DFT results

Calculations on tetragonal ordered W0.75Mo0.25O3 (P4mm, No. 99) (+2% isotropic strain within the (001) plane) with HSE06@PBE yield a theoretical lowest direct bandgap of 1.768 eV.
Calculations on trigonal yttrium scandium indium nitride (YScInN3) (P3m1, No. 156) with HSE06 yield a theoretical lowest direct bandgap of 3.197 eV.
Calculations on Ba3ZnP2S (P4/mmm) (at 0.5 GPa) with WC yield a theoretical lowest direct bandgap of 0.693 eV.
Calculations on M-type LuTaO4 (C2/c) (at 5 GPa) with PBE yield a theoretical lowest direct bandgap of 4.111 eV.
With HSE06@PBE, we obtain for GeSi3 (P3m1) (+3% biaxial strain in the (0001) plane, other dimensions held) a theoretical lowest direct bandgap of 0.714 eV.
Calculations on tetragonal tin aluminum tantalum oxide (Sn2AlTaO6) (P4/mmm, No. 123) with mBJ yield a theoretical lowest direct bandgap of 1.724 eV.
With HSE06@PBE, we obtain for orthorhombic ordered Sn0.5Si0.5O2 (Pmn21, No. 31) a theoretical lowest direct bandgap of 3.539 eV.
Calculations on BAs (P-6m2) with LDA yield a theoretical lowest direct bandgap of 0.594 eV. In the lab, BAs (zinc blende, F-43m) shows a smallest direct gap of 4.12 eV (300 K, spectroscopic ellipsometry).
Calculations on Bi2Se3 (Pnma) with r2SCAN+rVV10 yield a theoretical lowest direct bandgap of 1.154 eV. Experiment gives Bi2Se3 (tetradymite, R-3m) a band gap of 0.27 eV (298 K).
With r2SCAN+rVV10, we obtain for W2Mo2S5Se3 (P3m1) a theoretical lowest direct bandgap of 0.983 eV.
Calculations on trigonal Mo2S7TeW2 (P3m1, No. 156) with HSE06@PBE yield a theoretical lowest direct bandgap of 1.609 eV.
With GW (G0W0 from PBE), we obtain for fluorite zirconia a theoretical lowest direct bandgap of 5.056 eV. Measurements on ZrO2 (monoclinic, P21/c) find a smallest direct gap of 5.3 eV (electron energy loss spectroscopy).
Calculations on a two-dimensional crystal of molybdenum diselenide with HSE06@PBE yield a theoretical lowest direct bandgap of 2.087 eV.
With PBEsol, we obtain for orthorhombic scandium lutetium aluminum oxide (ScLuAl2O6) (Pmma, No. 51) a theoretical lowest direct bandgap of 3.662 eV.
Calculations on Sr2ZrTiO6 (P4/mmm) (at 5 GPa) with PBE0 yield a theoretical lowest direct bandgap of 4.723 eV.
Calculations on tetragonal aluminum zirconium niobium oxide (AlZr2NbO8) (I-4, No. 82) (-2% [001] uniaxial strain) with r2SCAN yield a theoretical lowest direct bandgap of 3.493 eV.
With HSE06, we obtain for rhombohedral ordered Si0.5Ge0.5 (R-3m, No. 166) (+0.75% isotropic strain within the (0001) plane) a theoretical lowest direct bandgap of 1.119 eV.
Calculations on ZnTe (P63mc) (at 2 GPa) with PBEsol yield a theoretical lowest direct bandgap of 1.422 eV. Experimentally, ZnTe (zinc blende, F-43m) at ambient pressure has a band gap of 2.25 eV.
Calculations on orthorhombic ordered SnS1.5Se0.5 (Pmc21, No. 26) (-1.2% [010] uniaxial strain) with HSE06@PBE yield a theoretical lowest direct bandgap of 1.498 eV.
With GLLB-SC, we obtain for trigonal tin bismuth telluride (SnBi4Te7) (P-3m1, No. 164) (+3.6% biaxial strain parallel to (0001), zero out-of-plane strain) a theoretical lowest direct bandgap of 0.682 eV.
Calculations on rock-salt thallium bromide with AM05 yield a theoretical lowest direct bandgap of 2.168 eV. In experiments on TlBr (Pm-3m), the smallest direct gap is 3.02 eV.
With rSCAN, we obtain for rhombohedral ordered GaSe0.5S0.5 (R3m, No. 160) a theoretical lowest direct bandgap of 1.606 eV.
Calculations on NaAlH4 (I-4m2) with PBE yield a theoretical lowest direct bandgap of 2.249 eV.
With GW (G0W0 from PBE), we obtain for monoclinic indium gallium aluminum arsenide (InGa2AlAs4) (Cm, No. 8) a theoretical lowest direct bandgap of 0.939 eV.